How well do first-principles methods describe K2TiSi6O15 (P-1)?

### Density
| source | value | notes |
|---|---|---|
| r²SCAN | 2.78 g/cm³ | calculated |
| lab | 2.76 g/cm³ | davanite |
| lab | 2.754 g/cm³ | davanite, calculated from X-ray cell |

### Volume
| source | value | notes |
|---|---|---|
| r²SCAN | 13.29 Å³/atom | calculated |
| lab | 13.22 Å³/atom | diffraction |